DFT results

With LDA, we obtain for Ti2SiGe in Pmma (biaxially strained by +4.5% in the (100) plane) a density of states within about 0.2 eV of the Fermi level of 0.401 states/eV per atom, an energy relative to the unstrained cell of 25.44 meV/atom and a mean in-plane stress, positive in tension of 5.757 GPa.
With GGA-PBEsol, we obtain for Ga3Al3P5As in P3m1 (+1% (0001) biaxial strain, out-of-plane dimension fixed) a mean distance to the nearest neighbour of 2.385 Å, a shortest distance from Al to its first shell of neighbours of 2.382 Å and a longest distance from Al to its first shell of neighbours of 2.424 Å.
With GGA-PBEsol, we obtain for RhCoCuAl in F-43m a density of states within about 0.2 eV of the Fermi level of 1.031 states/eV per atom, a mean Fermi velocity of 2.460 10⁵ m/s, a spin polarisation near the Fermi level of -71.57 %, a largest spin moment on one atom of 0.916 μB, a Drude plasma energy (mean over directions) of 4.580 eV and a resistivity times mean free path, ρλ (mean over directions) of 9.366 10⁻¹⁶ Ω m².
Calculations on cubic indium nitride (biaxially strained by -3% in the (001) plane) with LDA yield a volume of 14.9 Å³ per atom. In the lab, unstrained InN (P63mc) shows a volume of 15.39 Å³/atom (diffraction).
Calculations on Zr3Si3N8 in Pm (on the lattice of Ge3Si3N8) with WC (remark: doubtful) yield a hole mass (harmonic mean over directions) of 0.759 m_e.
With GFN1-xTB (tight binding), we obtain for AgCuCl2 in P3m1 (biaxially strained by +1.2% in the (0001) plane) an energy relative to the unstrained cell of 1.049 meV/atom and a mean in-plane stress, positive in tension of 0.598 GPa.
With PW91, we obtain for IrPtCu9Al in Imm2 (biaxially strained by -3% in the (001) plane) a density of states within about 0.4 eV of the Fermi level of 0.381 states/eV per atom.
Calculations on Hf2ZrS6 in P-3m1 (+1.5% shear strain between [11-20] and [1-100]) with optB88-vdW (remark: doubtful) yield an electron effective mass of 0.61 electron masses.
With GGA-PBE, we obtain for TiSiC2 in P6_3mc a bulk modulus of 178 GPa.
With HSE06@PBE, we obtain for SnSiSe4 in C2 (biaxially strained by +1% in the (001) plane) a calculated band gap of 1.77 eV.
With r²SCAN, we obtain for Nb2CuAl in Pmmm (remark: doubtful) a mean Fermi velocity of 3.725 10⁵ m/s.
With GGA-PBE, we obtain for MgCd3S2Te2 in P3m1 a calculated smallest direct gap of 0.263 eV.
Calculations on SnSi7 in R3 with GGA-PBEsol yield a volume of 19.3 Å³ per atom.
Calculations on MnFe2PtCo8 in Pmm2 with GGA-PBEsol yield a formation energy of 0.02 eV per atom.
Calculations on Ru3HgC in Pm-3m (-1% uniaxial strain along [110]) with PET-OMat-S (machine-learned potential) yield a volume of 13.7 Å³ per atom.
With SevenNet-0 (machine-learned potential), we obtain for In6N5P in Cm a bulk modulus of 100 GPa.
With SevenNet-0 (machine-learned potential), we obtain for Pd4GeSi3 in Pmc21 (remark: doubtful: it relaxed to a cell whose proportions differ from the given one's by over 8%) a formation energy of -0.53 eV per atom.
Calculations on Ti2Ru4IrAl3 in P4mm with SevenNet-0 (machine-learned potential) yield a bulk modulus of 208 GPa.
With SevenNet-0+D3(BJ) (machine-learned potential), we obtain for Al2AsSbO8 in P222 a volume of 14.9 Å³ per atom.
With HSEsol, we obtain for MnSe (manganese selenide) in P6_3/mmc a calculated band gap of 1.54 eV. Experiment gives MnSe (NaCl type, Fm-3m) a band gap of 2.5 eV.
Calculations on Mg2Cd2S3Se in Cmmm (-1% biaxial strain in the (010) plane) with RPBE yield a calculated band gap of 0.18 eV.
Calculations on Co2Si-type dinickel germanide with GGA-PBE yield a volume of 12.0 Å³ per atom.
Calculations on Si3Ge2C3 in Cmm2 (biaxially strained by -1.5% in the (001) plane) with PET-MAD-S 1.6 (machine-learned potential) yield an energy relative to the unstrained cell of 5.339 meV/atom and a mean in-plane stress, positive in tension of -4.403 GPa.
With GGA-PBEsol, we obtain for Sr4RuIrO8 in C2/m (-3% biaxial strain in the (010) plane) (remark: doubtful) a largest spin moment on one atom of 0.000 μB and an energy relative to the unstrained cell of 20.43 meV/atom.
Calculations on Ag2Se in Cmcm (started as Cmcm) with LDA yield a bulk modulus of 36 GPa.
Calculations on KScSn2O6 in P4/mmm (under 8 GPa pressure) with GGA-PBEsol yield a change in volume of -4.370 %.
With GGA-PBE, we obtain for In2GaAlP4 in Pmm2 a lowest optical phonon at the zone centre (negative if imaginary) of 64.36 cm⁻¹.
Calculations on NbW3S8 in Pmm2 (biaxially strained by +2.4% in the (010) plane) with PBE+D3(BJ) yield a density of states within about 0.4 eV of the Fermi level of 0.222 states/eV per atom, an energy relative to the unstrained cell of 17.30 meV/atom and a mean in-plane stress, positive in tension of 6.234 GPa.
With r²SCAN, we obtain for NbCd3 in Pm-3m an elastic constant C44 of 67.13 GPa, a Poisson's ratio (Hill average) of 0.288, a longitudinal speed of sound in a polycrystal of 4.402 km/s, a transverse speed of sound in a polycrystal of 2.402 km/s and an elastic Debye temperature of 295.8 K.
Calculations on Pt3IrAl4 in R3 (+1% strain applied along the [0001] axis) with r2SCAN+rVV10 yield a density of states within about 0.2 eV of the Fermi level of 0.439 states/eV per atom, an energy relative to the unstrained cell of 0.903 meV/atom and a uniaxial stress, positive in tension of 2.011 GPa.
With GGA-PBE, we obtain for Pt3Cd3Al2 in Pmm2 a density of states within about 0.2 eV of the Fermi level of 0.311 states/eV per atom.
Calculations on MnP-type chromium phosphide in Pnma (biaxially strained by +1.5% in the (001) plane) with GGA-PBEsol yield a volume of 12.0 Å³ per atom. As measured, unstrained CrP (Pnma) has a volume of 12.47 Å³/atom (diffraction).